DFT results

orthorhombic VTaP2 (space group #44) | PBE | mean atomic volume: 15 Å³/atom
trigonal BiNbCl (space group #156), two-dimensional (2D) nanosheet, 1 monolayer | PBEsol | N(E) within ~0.2 eV of E_F: 0.544 states/eV per atom
InN, (11-20)-oriented surface, 7.1 Å thick film | LAK (remark: doubtful: it includes the strain energy of another functional's geometry) | E_surf: 1.5 J/m²
tetragonal PdNa2H4 (space group #139) | PBE | average high-frequency dielectric constant: 3.535 | mean long-wavelength refractive index: 1.880 | optical birefringence (extraordinary minus ordinary): -0.029
NiAs-type MnSb, (10-10)-oriented surface, 3.5 Å thick film | PBE | workfunction: 4.5 eV
monoclinic MoWO6 (space group #6), neutral W_Mo defect, 32-atom simulation cell, with respect to the elemental phases | rev-vdW-DF2 | defect formation enthalpy ΔH_f: -0.5 eV
Pt3Au2Cu (space group C2/m), (100) surface, 17.0 Å film | EAM (force field) | E_surf: 1.9 J/m²
CsCNS (space group Pnma), (100) surface, 12.3 Å film | PBEsol | CBM depth below vacuum: 1.4 eV
YTi3O6 (space group R3) | SevenNet-l3i5 (machine-learned potential) | K_0: 169 GPa
B2 AlRu (space group #221), neutral V_Al defect, 32-atom host supercell | PBEsol | average outward displacement of the defect's nearest neighbors: -0.069 Å | max. displacement of host atoms: 0.069 Å
monoclinic Li3NaH8O4Cl4 (space group #12) | PBE | v_t (polycrystal): 2.676 km/s | elastic-constant Debye temperature T_D: 383.4 K
B20 NiSi (space group P213), (001) surface, 8.9 Å film | PBEsol | N(E) within ~0.2 eV of E_F: 0.328 states/eV per atom
CdNiO2 (space group R-3m), neutral Ni vacancy, 32-atom cell, from the pure elements | PBEsol (remark: doubtful) | defect formation enthalpy ΔH_f: 0.9 eV
3R-NbS2, two-dimensional (2D) nanosheet, 1 monolayer | LDA | workfunction: 6.3 eV
rhombohedral Zn2SeTe (space group #160), (11-20)-oriented surface, 4.2 Å thick film | PBE0@PBE | CBM depth below vacuum: 2.7 eV
tetragonal GaIn3Te4 (space group #121), (100)-oriented surface, 8.2 Å thick film | PBE | IP: 4.7 eV
rhombohedral Al3Ag (space group #166), (010)-oriented surface, 4.3 Å thick film | r2SCAN | N(E) within ~0.2 eV of E_F: 0.374 states/eV per atom
CsCl-type RhSc, neutral Rh_Sc defect, 32-atom host supercell | r2SCAN+D3(BJ)-ATM (remark: doubtful: the moment doesn't fit the electron count, so bands are partly filled on this k-mesh) | total spin magnetic moment of the cell: 1.446 Bohr magnetons | largest atomic spin magnetic moment: 0.583 Bohr magnetons
orthorhombic Al2InP3 (space group #44), (100)-oriented surface, 4.0 Å thick film | HSE06@PBE | CBM depth below vacuum: 3.4 eV
Hf3ZrNb4N8 (space group P-6m2) | r2SCAN | a-axis lattice constant: 6.091 Å | unit-cell edge length c: 5.556 Å
CsH2PO4 (space group P21/m), Ge substituting for P, 1 in 4 | PBE (remark: doubtful) | total spin magnetic moment of the cell: 1 Bohr magnetons
Ag3HgLi12 (space group Pm-3m) | SevenNet-l3i5 (machine-learned potential) | K_0: 20 GPa
Ta2NbN3 (space group Amm2), C substituting for N (next to 4 Nb and 2 Ta), 1 in 15 | PBEsol | a-axis lattice constant: 2.865 Å | b: 2.934 Å | unit-cell edge length c: 15.25 Å | average distance from the impurity site to the 6 nearest atoms: 2.215 Å | ΔV_atom/V_atom: 0.312 %
α-Li3Sb, Pb_Li defect (9-fold site), on 1 of 18 sublattice sites | PBEsol+D3(BJ) | ΔE_sub: 1.8 eV
cubic Zn8AuAg7 (space group #221) | PBE (remark: doubtful: the cell and its end members may not have kept one structure) | AgZn–AuZn mixing energy (Pm-3m endmembers as reference): -4.654 meV atom⁻¹
trigonal GeSi3C4 (space group #156), neutral V_Ge defect, 32-atom simulation cell, with respect to the elemental phases | PBE | defect formation enthalpy ΔH_f: 5.8 eV
α-Ga2O3 (space group #167), neutral V_O defect, supercell size: 40 atoms, chemical potential limit: Ga-rich | PBE+D3 (remark: doubtful: it includes the strain energy of another functional's geometry) | defect formation enthalpy ΔH_f: 1.5 eV
12R-PbI2 (space group R-3m), sheet, 2 layers | MACE-MPA-0+D3(BJ) (machine-learned potential) | cleaving energy: 0.2 J/m²
rhombohedral Cu4NiCo (space group #166), neutral Ni_Co defect, 24-atom simulation cell, with respect to the elemental phases | PBEsol | defect formation enthalpy ΔH_f: -0.8 eV
Al3BN4, two-dimensional (2D) nanosheet | revPBE | IP: 5.4 eV
monoclinic HfO2 (space group P21/c), (001) surface, 10.5 Å film | HSE06@PBE | calculated band-gap energy: 6.1 eV; vs lab value: bulk HfO2 (P21/c): band gap = 5.9 eV
rock-salt AgCl (space group #225) | PBE | maximum zone-centre vibrational frequency of the computational cell: 166.4 cm⁻¹